{"formula": "Ga2GeN", "sg": "P6_3/mmc, No. 194", "case": "at 12 GPa", "xc": "DFT (PBEsol)", "calculated bandgap energy [eV]": 0.00}
{"formula": "Cs3Na3Sb2 (cesium sodium antimonide)", "sg": "P3m1, No. 156", "xc": "HSE06 hybrid DFT", "calculated bandgap energy [eV]": 0.58}
{"formula": "Ba4CaTe5 (barium calcium telluride)", "sg": "R-3m, No. 166", "case": "(0001) in-plane biaxial strain of +1.5%", "xc": "MVS", "calculated bandgap energy [eV]": 2.15}
{"formula": "CaFe4Sb12 skutterudite", "xc": "WC", "calculated bandgap energy [eV]": 0.00, "experimental value": "band gap 0 eV (filled skutterudite, a metal, no gap)"}
{"formula": "Si2H2Cl4", "sg": "P2_1/c, No. 14", "case": "at the lattice parameters of Ge2H2Cl4", "xc": "GW (G0W0 from r2SCAN)", "calculated bandgap energy [eV]": 7.38}
{"formula": "TiSn3S7Te", "sg": "P3m1, No. 156", "case": "ε_[11-20] = +2.4%, uniaxial", "xc": "DFT-LDA", "calculated bandgap energy [eV]": 0.00}
{"formula": "Mg4SSe3", "sg": "Amm2, No. 38", "case": "(001) in-plane biaxial strain of +1.2%", "xc": "DD-r2SCANH", "calculated bandgap energy [eV]": 4.46}
{"formula": "Au-In-Al compound Au6InAl", "sg": "P4/mmm, No. 123", "case": "at the lattice parameters of Pt6InAl", "xc": "r2SCAN meta-GGA", "calculated bandgap energy [eV]": 0.00}
{"formula": "In4SnSb2Se", "sg": "Aem2, No. 39", "xc": "HSE06 hybrid DFT", "calculated bandgap energy [eV]": 0.00}
{"formula": "MgZn5STe3Se2", "sg": "Pm, No. 6", "xc": "M08-HX", "calculated bandgap energy [eV]": 4.26}
{"formula": "hexagonal FeGe", "sg": "P6/mmm", "xc": "AM05", "calculated bandgap energy [eV]": 0.00, "experimental value": "band gap 0 eV (hexagonal kagome (CoSn type), metallic, no gap)"}
{"formula": "hexagonal SrNiO3", "sg": "P6_3/mmc, No. 194", "case": "+2.4% biaxial (11-20) strain at constant perpendicular cell length", "xc": "r2SCAN meta-GGA", "calculated bandgap energy [eV]": 1.65}